Computed values

lanthanum copper oxyselenide (LaCuOSe) (space group #129); B3LYP; E_form: -2.26 eV per atom
NaTl-type LiIn; DFT (PBE); polycrystalline shear modulus G: 9.06 GPa; E_iso: 24.9 GPa; ν (polycrystalline): 0.374; elastic stiffness c11: 34.6 GPa; elastic stiffness c12: 32.3 GPa; elastic stiffness c13: 32.3 GPa [experiment: C11 55.89 GPa (single crystal, 293 K, ultrasonic), C12 41.69 GPa (single crystal, 293 K, ultrasonic)]
CrBr3 (space group R-3); revPBE (remark: it relaxed far from the starting structure; the highest of several in any direction); LO phonon frequency at Γ: 286 cm⁻¹
beta-gallium monosulfide; OFR2; elastic stiffness c33: 16.5 GPa; elastic stiffness c44: 6.1 GPa; elastic stiffness c66: 42.8 GPa [experiment: C33 38 GPa (Brillouin scattering by Polian et al.), C44 8.1 GPa (β, single crystal, Brillouin scattering), C66 44.3 GPa (Brillouin scattering by Polian et al.)]
Hf3Ge2 (space group P4/mbm); B3LYP; a: 7.185 Å; unit-cell parameter c: 3.755 Å [experiment: a = 7.06, c = 3.72 Å (U3Si2 type)]
rock-salt thorium nitride (space group #225); revPBE; a: 5.191 Å [experiment: a = 5.159 Å (NaCl type, 298 K, melted, up to 1.2% oxygen impurity, Debye-Scherrer X-ray diffraction)]
Fe2TiO4 (space group Imma); BLYP; E_form: -1.97 eV per atom [experiment: Fe2TiO4 (spinel, Fd-3m): formation enthalpy -1501.2 kJ/mol (298 K)]
2H-molybdenum(IV) selenide (space group #194); DFT (PBEsol); elastic stiffness c33: 28.4 GPa; elastic stiffness c44: 13.3 GPa; elastic stiffness c66: 70.9 GPa [experiment: C33 54.9 GPa (femtosecond pump-probe), C44 18.8 GPa (single crystal, micro-Brillouin light scattering), C66 71 GPa (single crystal, micro-Brillouin light scattering)]
CdCl2-type manganese dichloride; HSEsol; calculated lowest direct bandgap: 5.05 eV
cubic calcium titanium oxide; revPBE; a: 3.907 Å [experiment: a = 3.81 Å (E2_1 (perovskite type))]
diamond cubic Si (space group Fd-3m); MS2; volume per atom: 20.1 Å3/atom [experiment: volume 20.02 Å³/atom (diffraction)]
Sc₅Sn₃ (space group #193); r2SCAN meta-GGA; a: 8.425 Å; unit-cell parameter c: 6.096 Å [experiment: a = 8.35, c = 6.055 Å (diffraction)]
γ-CuBr (space group F-43m); revTPSS; K_0: 48 GPa [experiment: bulk modulus 36.6 GPa (powder, high-pressure neutron diffraction)]
chalcopyrite manganese germanium diarsenide; r2SCAN meta-GGA; volume per atom: 23.4 Å3/atom
2-manganese tetraphosphide; HSE06+D3; a: 5.011 Å; lattice constant b: 5.707 Å; unit-cell parameter c: 5.757 Å; interaxial angle alpha: 107.50 degrees; β: 115.97 degrees; γ: 93.92 degrees [experiment: a = 5.861, b = 5.104, c = 5.836 Å (diffraction, on the paper's own axes)]
ilmenite ferrous titanate (space group #148); PBE+D3; E_form: -2.22 eV per atom [experiment: formation enthalpy -1231.3 kJ/mol (ilmenite, 298 K)]